Computed values

At the r2SCAN level, Mg$_4$Rh$_3$Pt [I4/mmm, no. 139] shows a ρλ along the worst axis of 10.5 ×10⁻¹⁶ Ω m².
According to r2SCAN, Mg4In3Bi [Pmma] has an imaginary part of the interband dielectric function at 3 eV of 8.2 and an imaginary part of the interband dielectric function at 5 eV of 1.7.
At the r2SCAN level, Ag15ZnIn4 [P4/mmm] shows a DOS at the Fermi level of 0.28 per eV per atom.
According to r2SCAN, Mg$_3$ZnAl [C2/m, no. 12] has a minimum zinc–aluminum bond distance d$_{min}$ of 2.66 angstrom and a minimum magnesium–zinc bond distance d$_{min}$ of 2.73 angstrom.
According to r2SCAN+rVV10, CsNaMgI$_4$ [P2$_1$/m, no. 11] has a ΔE$_f$ of -1.4 eV atom⁻¹.
According to r2SCAN with spin–orbit coupling, ScNbO$_4$ [Cmmm, no. 65] has a valence-band spin splitting of 0.00 meV, an α (VB spin splitting) of 0.00 eV Å, an energy separation of the spin-split conduction bands of 0.00 meV and a spin-splitting coefficient α$_{CB}$ of 0.00 eV Å.
In the lab, SrB2S4 (R-3) shows a volume of 21.93 Å³/atom (diffraction). At the r2SCAN level, SrB$_2$S$_4$ [I4/m, no. 87] shows a volume of 20 Å³ per atom.
At the r2SCAN level, Hf$_4$PtZn$_3$ [Pmm2, no. 25] shows an unscreened intraband plasma energy of 3.32 eV, a smallest principal value of unscreened ħω_p of 1.90 eV, an energy of the lowest-lying plasmon of 15.07 eV, a Q$_{LSP}$ (−ε′/ε″) at 633 nm of 0.29, a solar absorptance of an opaque sample of 42 % and a T$_{vis}$ of a 10 nm film of 35 %.